DFT results

[vdW-DF-cx] ScIn7N8 (space group C2/m), C substituting for N (site 1 of 4), 1 in 16 (remark: doubtful: it includes the strain energy of another functional's geometry): substitutional energy = 3.7 eV
[HISS] Ga3AlTeSe3 (space group P3m1, trigonal): computed width of the largest electronic gap close to EF = 1.730 eV, computed occupied-unoccupied gap = 1.730 eV
[hybrid DFT (HSE06)] cinnabar-type mercuric selenide (space group P3221, trigonal), Cu_Hg defect, 1 in 12 (remark: doubtful: it includes the strain energy of another functional's geometry): substitutional energy = 1.2 eV
[WC] ordered In0.5Al0.5P (space group Pm, monoclinic), C_P defect (site 1 of 6), 1 in 12 (remark: doubtful: it includes the strain energy of another functional's geometry): substitutional energy = 3.1 eV
[EAM (force field)] TaPt3Ni (space group C2/c, monoclinic): lowest ω_opt(Γ) (< 0 if imaginary) = 51.15 cm^-1
[DFT (r2SCAN)] Sc8Cd3Ag (space group C2/m, monoclinic): mean separation ⟨d⟩ between cadmium and its 12 closest neighbors = 3.137 Å, mean separation ⟨d⟩ between silver and its 12 closest neighbors = 3.121 Å
[evGW0@r²SCAN] Cs5Nb2S4Cl9 (space group Immm), I substituting for Cl (site 2 of 3), 1 in 18: computed width of the largest electronic gap close to EF = 3.882 eV, computed occupied-unoccupied gap = 3.882 eV
[rSCAN] CaSn3Se4 (space group Cmmm, orthorhombic), neutral v_Sn defect (site 2 of 2), 32-atom cell: computed width of the largest electronic gap close to EF = 0.306 eV, computed occupied-unoccupied gap = 0.000 eV
[DFT (PBEsol)] tungsten diboride (space group R-3m, rhombohedral), (10-11)-oriented surface, 12.3 Å film: electronic density of states near the Fermi level (within about 0.2 eV) = 0.296 states/eV per atom
[DD-RSH-CAM] 8H-CdI2 (space group P3m1), S substituting for I (site 2 of 8), 1 in 24: computed width of the largest electronic gap close to EF = 2.037 eV, computed occupied-unoccupied gap = 1.772 eV, net spin magnetization integrated over the cell = 1 Bohr magnetons, highest spin moment of any atom = 0.666 Bohr magnetons [observed: undoped CdI2 (P63mc): band gap 3.47 eV (an indirect gap, at an unstated temperature, from the absorption edge)]
[vdW-DF2] Mo2Re2S5Te2Se (space group Pm, monoclinic) (remark: doubtful: it includes the strain energy of another functional's geometry): formation enthalpy = -0.3 eV atom⁻¹
[DFT (PBEsol)] Sc7NiBr12 (space group R-3, rhombohedral), neutral v_Br defect (site 2 of 2), 40-atom cell, from the pure elements: energy of formation = 3.8 eV
[hybrid DFT (HSE06)] Ag2ZnSiTe4 (space group Fmm2, orthorhombic): computed energy band gap = 0.9 eV
[DFT (PBEsol)] dihafnium sulfide (space group P63/mmc, hexagonal): formation enthalpy = -1.1 eV atom⁻¹
[DFT (PBEsol)] ordered GaP0.5As0.5 (space group P4/mmm, tetragonal): bulk elastic modulus = 90 GPa
[DFT (PBEsol)] IrGa2O6 (space group Pnnm, orthorhombic), (100)-oriented surface, 9.0 Å film: surface energy = 0.7 J m⁻²
[HISS] V3Se4 (space group C2/m, monoclinic) (remark: not the ground state): net magnetization = 0.2 μB/atom
[DFT (PBEsol)] α-PbO2-type germanium oxide (space group Pbcn, orthorhombic): atomic volume = 9 A^3/atom [observed: GeO2 (P42/mnm): volume 9.23 Å³/atom (diffraction)]
[hybrid DFT (HSE06)] rhombohedral BFO (space group R3c, rhombohedral), Au_Bi defect, 1 in 8: computed width of the largest electronic gap close to EF = 2.338 eV, computed occupied-unoccupied gap = 2.338 eV, net spin magnetization integrated over the cell = 0.000 Bohr magnetons, highest spin moment of any atom = 4.135 Bohr magnetons
[DFT (PBEsol)] Pt5Se9Te (space group P1), Fe substituting for Pt (site 5 of 5), 1 in 10: electronic density of states near the Fermi level (within about 0.4 eV) = 0.353 states/eV per atom, net spin magnetization integrated over the cell = 0.000 Bohr magnetons, highest spin moment of any atom = 0.000 Bohr magnetons
[DFT (LDA)] ScNi6P4 (space group P-6m2, hexagonal), neutral Ni_P defect (9-fold site), 33-atom cell: electronic density of states near the Fermi level (within about 0.4 eV) = 0.671 states/eV per atom, DOS spin polarization near EF = -6.69 %, net spin magnetization integrated over the cell = 0.339 Bohr magnetons, highest spin moment of any atom = 0.241 Bohr magnetons
[DFT (PBEsol)] In3Al5PAs7 (space group Pm), neutral As-on-In antisite (site 2 of 3), 32-atom cell, from the pure elements: energy of formation = 1.6 eV
[DFT (PBEsol)] CaCu2Ga3 (space group P6/mmm), neutral Cu vacancy, 36-atom cell, from the pure elements: energy of formation = 0.5 eV
[HISS] AcCN2F (space group P21/m, monoclinic), (010)-oriented surface, 6.2 Å film: conduction band minimum below the vacuum level = 1.0 eV